r2SCAN+rVV10 run on Li3BN2 [P4_2/mnm, #136] finished: magnetization M = 0.00 μB/atom
HSE run on CaGe3Te4 [R3m] finished: calculated band gap = 1.14 eV
HSE run on NaMgAs [Pnma, #62] finished: average volume per atom = 21.7 Å^3/atom [experiment: NaMgAs (P4/nmm): volume 23.26 Å³/atom (diffraction)]
r²SCAN run on FeZrS [F-43m, #216] finished: volumetric mass density = 6.64 g cm⁻³, formation energy with respect to competing phases = 729 meV atom⁻¹, cohesive energy Ec = 4.95 eV per atom
r²SCAN run on Zr2TcOs [Fm-3m, #225] finished: electrical resistivity due to phonon scattering at 300 K in the direction of highest conductivity, calculated with r²SCAN = 4.93 μΩ cm
r²SCAN run on Dy4Ge3S12 [R3c, #161], temperature: 300 finished: max. principal κL (300 K, BTE, r2SCAN) = 0.76 W/m-K, isotropic average of the lattice thermal conductivity tensor at 300 K without isotopic disorder (phonon Boltzmann equation, r2SCAN meta-GGA) = 0.53 W/m-K, r2SCAN BTE 4ph share of heat-carrying phonon scattering at T = 300 K = 21 %, Λ50 at 300 K (phonon BTE, r2SCAN) = 3.5 nm
HSE run on BaS2O3 [Pnma] (remark: without LO-TO splitting) finished: maximum zone-center phonon frequency (no LO-TO splitting) = 1191 cm^-1
r2SCAN+U run on NiO [Fm-3m, #225] finished: magnetization M = 0.00 μB/atom
GGA-PBEsol run on YPd2Si2 [I4/mmm, #139] finished: electrical resistivity at 300 K = 14.9 μΩ cm
r²SCAN run on Na3Ge3AsP2 [P3m1] finished: electron density-of-states effective mass = 0.96 m_e, smallest principal value of the conduction-band effective mass tensor = 0.233 m_e, effective electron mass mn* in the direction of largest mass = 0.462 m_e, splitting between the lowest and next conduction bands at the conduction band minimum = 0.74 eV, m*_DOS,h = 3.463 m_e, mh* along the lightest direction = 0.17 m_e
r²SCAN run on Ca2SbO3(OH)3 [Cm] finished: average volume per atom = 11.7 Å^3/atom
optB86b-vdW run on PbTi4Cl4 [P-3m1, #164] finished: average volume per atom = 20.9 Å^3/atom